BaAl2Si2 (Pnma), (001) surface; r2SCAN meta-GGA; E_vac − E_F 2.92 eV
alpha-Ta3Ge; DFT-LDA; incompressibility 222 GPa
NiPr3 (Pnma); r2SCAN meta-GGA (remark: 4f moments left out); largest local moment 0.02 μ_B; magnetization 0.02 T; magnitude of the spin polarisation of the Fermi-level density of states 13 %
Th2MgGa2 (P4/mbm), (211) surface; r2SCAN meta-GGA; surface energy 1.32 J m⁻²
ZrLu2O5 (C2/c); HSE06 hybrid DFT; computed minimum direct band gap 5.97 eV
Gd2Si (I4/mcm); r2SCAN, with the LDA for the positron; positron bulk lifetime τ_b 187 ps
Pd4CaSi2(211) (P4_2/mnm); RPBE; RPBE adsorption energy of H -0.21 eV; RPBE adsorption energy of O -1.06 eV; RPBE adsorption energy difference E_ads(H) − E_ads(O) 0.85 eV
Ag2CaGe2 (I4/mmm); r2SCAN meta-GGA; V/N 20.4 Å^3/atom; vs experiment: volume = 20.49 Å³/atom (diffraction)
Al2Mn3Th (Cmmm); r2SCAN meta-GGA; net magnetization 0.57 Bohr magnetons per atom
Ti3Zr12AuPb16O48 (P1); r2SCAN meta-GGA (remark: the magnetic order is undecided); largest local moment 0.34 μ_B; magnetization 0.01 T; min(E_non-FM) − E_FM 0.0 meV per magnetic atom
In4Mg6Sr (P-6m2); DFT (PBEsol); ρ 4.19 g/cm^3; formation energy with respect to competing phases 22 meV atom⁻¹; density of states at the Fermi level 0.33 per eV per atom
GaNb3Si (Cmmm); r2SCAN meta-GGA (remark: 51% if the elements aren't told apart); fraction of the Wulff shape covered by the predominant {hkl} family 26 %
HgGd2 (I4/mmm); r2SCAN+rVV10; elongation of the Wulff shape 1; flatness of the equilibrium crystal shape 1.079; average surface energy of the equilibrium crystal shape 1.16 J m⁻²; formation energy at a particle size of 5 nm -0.177 eV atom⁻¹; sphericity of the Wulff shape 0.95
AsN9 (P2_1/c); r2SCAN meta-GGA; electronic dielectric permittivity ε_el (r2SCAN meta-GGA) 3.01
GaPtBa2 (R3m); optB86b-vdW; ρ 6.11 g/cm^3; formation energy with respect to competing phases 24 meV atom⁻¹; density of states at the Fermi level 1.12 per eV per atom
Zr7N8 (P-1), interstitial B (B_{i}); r2SCAN meta-GGA; E_bind (single B interstitial) -1.91 eV; effective volume of one added boron atom 0.5 Å³; change in the cell's net magnetic moment due to a single boron interstitial 0.00 μ_B